Compound; Symmetry; measured; Functional; Remark; Result
AuNa2P; Cmcm, No. 63; -; hybrid DFT (HSE06); with a line 88% as strong at 317 cm⁻¹; wavenumber of the most intense infrared band (HSE06) 250 cm-1
rutile tin dioxide; -; -; hybrid DFT (HSE06); with a line 92% as strong at 462 cm⁻¹; wavenumber of the most intense infrared band (HSE06) 598 cm-1
silver chloride (AgCl); P6_3/mmc, No. 194; AgCl (Fm-3m): highest zone-centre phonon = 119 cm⁻¹ (25 K, far-infrared reflection); hybrid DFT (HSE06); -; "wavenumber of the most intense infrared band (HSE06) 99 cm-1; HSE06 integrated intensity of the strongest infrared band 151 km/mol per formula unit; total IR intensity per unit volume (HSE06) 5.05 km/mol per Å³; relative contribution of the most intense peak to the total infrared intensity at the HSE06 level 67 %; maximum phonon frequency ω_max at Γ (HSE06, no NAC) 183 cm-1"
O9Rb2Si4; P-1, No. 2; -; hybrid DFT (HSE06); -; "wavenumber of the most intense infrared band (HSE06) 1004 cm-1; HSE06 integrated intensity of the strongest infrared band 1399 km/mol per formula unit; total IR intensity per unit volume (HSE06) 34.53 km/mol per Å³; relative contribution of the most intense peak to the total infrared intensity at the HSE06 level 15 %; maximum phonon frequency ω_max at Γ (HSE06, no NAC) 1149 cm-1"
Ba3O6RuTi; R-3c, No. 167; -; hybrid DFT (HSE06); with a line 94% as strong at 375 cm⁻¹; wavenumber of the most intense infrared band (HSE06) 207 cm-1